Simulation summary

ordered InP$_{0.5}$As$_{0.5}$ (P-4m2), +2.25% [001] uniaxial strain, lateral dimensions fixed
functional: LDA
min. optical phonon freq. at Γ (imag. as negative): 60.07 cm^-1

S2 Se1 Zn3 (P3m1), P = 3 GPa
functional: SevenNet-0 (machine-learned potential)
min. optical phonon freq. at Γ (imag. as negative): 57.32 cm^-1

Pd1 Sn1 Zr1 (F-43m)
functional: MACE-MPA-0 (machine-learned potential)
min. optical phonon freq. at Γ (imag. as negative): 165.0 cm^-1

BST50 (Amm2), -1.2% isotropic strain within the (001) plane
functional: r2SCAN
min. optical phonon freq. at Γ (imag. as negative): 107.3 cm^-1

BiSbO4 (Cmmm), at 4 GPa
functional: PBE
min. optical phonon freq. at Γ (imag. as negative): 46.76 cm^-1

Ag1 Al1 S1 Se1 (R3m)
functional: PET-OMAD-S+D3(BJ) (machine-learned potential)
min. optical phonon freq. at Γ (imag. as negative): 38.76 cm^-1

ScBi2GaO6 (R3)
functional: PET-OMat-S (machine-learned potential)
min. optical phonon freq. at Γ (imag. as negative): 80.79 cm^-1

rhombohedral germanium telluride, -0.8% isotropic strain within the (10-10) plane
functional: PBE
min. optical phonon freq. at Γ (imag. as negative): 103.1 cm^-1

CdCl2-type nickel chloride (R-3m), -1% isotropic strain within the (0001) plane
functional: r²SCAN+rVV10
min. optical phonon freq. at Γ (imag. as negative): 178.4 cm^-1

S1 Se1 Zr1, sheet
functional: PBEsol
min. optical phonon freq. at Γ (imag. as negative): 116.6 cm^-1

Na1 O6 Y1 Zr2 (Fm-3m)
functional: PBE
min. optical phonon freq. at Γ (imag. as negative): -300.0 cm^-1

2H-copper aluminum oxide (P6$_{3}$/mmc), P = 10 GPa
functional: PBEsol
min. optical phonon freq. at Γ (imag. as negative): 66.46 cm^-1
direction-averaged optical dielectric constant: 5.791
measured: CuAlO2 (R-3m) at ambient pressure: electronic permittivity 3.6 (single crystal, along c, refractive index from interference fringes)

Al2 In1 N4 Sc1 (P3m1)
functional: r2SCAN
min. optical phonon freq. at Γ (imag. as negative): 77.15 cm^-1
direction-averaged optical dielectric constant: 5.428
zero-frequency electronic refractive index (directional average): 2.330

Lu1 Pt5 (P6/mmm)
functional: PET-OMat-S (machine-learned potential)
min. optical phonon freq. at Γ (imag. as negative): -33.37 cm^-1

Ag1 In1 Li2 (F-43m)
functional: PBEsol
min. optical phonon freq. at Γ (imag. as negative): 126.9 cm^-1

dhcp aluminum, +3% isotropic strain within the (0001) plane
functional: PBE
min. optical phonon freq. at Γ (imag. as negative): 88.03 cm^-1